Benchmark for Ga3Pt2 (P-3m1)

Lattice constant a: measured: 4.22 Å (D5_13); 4.23 Å (Ni2Al3 type, X-ray diffraction) | calculated: PBE 4.308 Å; r2SCAN 4.244 Å; PBEsol 4.243 Å
Lattice constant c: measured: 5.17 Å (D5_13) | calculated: PBE 5.293 Å; PBEsol 5.219 Å; r2SCAN 5.244 Å
Volume: measured: 15.95 Å³/atom (diffraction) | calculated: rSCAN 16.38 Å³/atom; r2SCAN+rVV10 16.18 Å³/atom; r2SCAN 16.36 Å³/atom; LAK 16.88 Å³/atom; optB86b-vdW 16.68 Å³/atom; PBE 17.02 Å³/atom; HSE06 16.37 Å³/atom; WC 16.44 Å³/atom; MS-B86bl 16.28 Å³/atom; PET-MAD-S 1.6 (machine-learned potential) 16.39 Å³/atom; PBEsol 16.27 Å³/atom; PW91 17.04 Å³/atom; SCAN 15.87 Å³/atom; PET-OMat-S (machine-learned potential) 17.04 Å³/atom